Calculated properties

Calculations on InGaP2 (P3m1) (+1% uniaxial strain along [0001]) with r2SCAN yield a volume per atom of 23 Å³/atom. Calculations on Cd3HgS2Se2 (Pmm2) (+1.5% biaxial strain in the (100) plane, other dimensions held) with B3LYP yield a theoretical min. direct gap of 1.411 eV. Calculations on ZrTi6PtSi8 (Pm) (+2.25% uniaxial strain along [001], other dimensions held) with r2SCAN yield a mean nearest-neighbour distance of 2.495 Å, a min. Si–1NN distance of 2.407 Å and a maximum first-shell bond length around silicon of 3.312 Å. With PW91, we obtain for Pb2Ir2O5 (P4/mmm) a DOS within ~0.2 eV of EF of 0.668 states/eV per atom. With WC, we obtain for RbInSe (Cmcm) a heat of formation of -0.6 eV atom⁻¹. With PBE+D3(BJ), we obtain for TaW3S6Te2 (P-6m2) (-1.5% biaxial strain in the (0001) plane) a strain component in the direction normal to (0001) of 0.409 %. Calculations on ordered Sn0.5Ge0.5Se (Pmn21) (+1.2% biaxial strain in the (010) plane) with LDA yield a volume per atom of 24 Å³/atom. When Rb2NiO2 (I4/mmm) is measured, the volume is 22.82 Å³/atom (diffraction). With MACE-MPA-0 (machine-learned potential), we obtain for Rb2NiO2 (I4/mmm) a volume per atom of 24 Å³/atom. With GFN1-xTB (tight binding), we obtain for WZ GaAs a wavenumber of the lowest-lying optical phonon at the Brillouin zone centre (negative if imaginary) of 46.75 cm^-1. Calculations on Fe2IrPdNi4 (Pmmm) with PET-OMat-S (machine-learned potential) yield a heat of formation of 0.0 eV atom⁻¹. With LDA, we obtain for rock-salt SnSe (Fm-3m) (remark: doubtful: it includes the strain energy of another functional's geometry) a structural energy difference relative to the Cmcm form of -8.93 meV per atom. Calculations on ordered Cd0.5Zn0.5S (P3m1) with PBE yield a wavenumber of the lowest-lying optical phonon at the Brillouin zone centre (negative if imaginary) of 53.13 cm^-1, an orientationally averaged electronic relative permittivity εr,∞ of 6.034 and a directionally averaged long-wavelength refractive index of 2.456. With LDA, we obtain for CoV2RuO6 (R3) (-1% biaxial strain in the (0001) plane) a magnetization M of 0.3 Bohr magnetons per atom. With PBEsol, we obtain for Cs3Sr (Pm-3m) (on the lattice of Rb3Sr) an incompressibility of 5 GPa. Calculations on AgS (I41/acd) with PBE (remark: doubtful) yield a DOS within ~0.4 eV of EF of 0.412 states/eV per atom. Calculations on Pb3ZrNb2O9 (P4mm) (+0.8% uniaxial strain along [001]) with PBEsol yield a mean strain normal to the load axis of -0.215 %.